Calculated properties

r2SCAN meta-GGA predicts that Ta2Be3 in #164 has a B_0 of 174 GPa.
r2SCAN+rVV10 predicts that MnCr2S4 in #12 has a maximum local magnetic moment of 4.20 μB, a saturation magnetisation μ_0M_s of 0.00 T and a FM stabilisation energy against the most favourable competing order of -64 meV per magnetic atom. Measurements on MnCr2S4 (Fd-3m) find an ordered moment of 4.7 μB (for Mn, at 4.2 K, by neutron diffraction). Measurements on MnCr2S4 (spinel, Fd-3m) find a saturation moment per atom of 0.171 μB (1.5 K, extrapolated to zero field, magnetization).
r2SCAN meta-GGA predicts that SrCaN in #160 has a formation energy from the elements of -0.77 eV atom⁻¹.
r2SCAN meta-GGA predicts that Pd5Ge2 in #15 has a theoretical density of 10.45 g/cc, an E_compound − E_competing phases of 49 meV per atom, a cohesive energy of the solid of 4.46 eV atom⁻¹ and a DOS at E_F of 0.30 per eV per atom.
r2SCANh predicts that Sr8PbCu7F32 in Immm (remark: the magnetic order is undecided) has a magnetic moment per atom of 0.02 μB/atom.
r2SCAN+rVV10 gives AgCd2AlTe4 in #121 (remark: no self-trapped carrier was found) a self-trapping energy for holes of 0.00 eV.
DD-RSH-CAM predicts that ordered Sc0.25Al0.75N in #8 has a theoretical bandgap energy of 5.66 eV.
band alignment in G0W0 (on r2SCAN's bands) gives the (130) α-Zn3V2O8 surface (remark: about 0.3 eV less on a face of like energy) a quasiparticle ionisation energy (IE) from G_0W_0 of 9.31 eV and a G0W0 electron affinity of the most stable surface of 4.60 eV.
r2SCAN meta-GGA gives the (10-11) surface of ZrTiAs2 in P63mc a specific surface energy of 1.30 J m-2.
r2SCAN meta-GGA gives Sc4C2Se in R-3m (remark: the magnetic order is undecided) a maximum local magnetic moment of 0.04 μB, a saturation magnetisation μ_0M_s of 0.03 T and an unsigned degree of spin polarisation at E_F of 45 %.
r2SCAN meta-GGA predicts that the (001) CaSc4Au5 surface in #123 has a specific surface energy of 1.07 J m-2.
r2SCAN meta-GGA predicts that Sc2In2N in R-3m has a magnetic moment per atom of 0.00 μB/atom.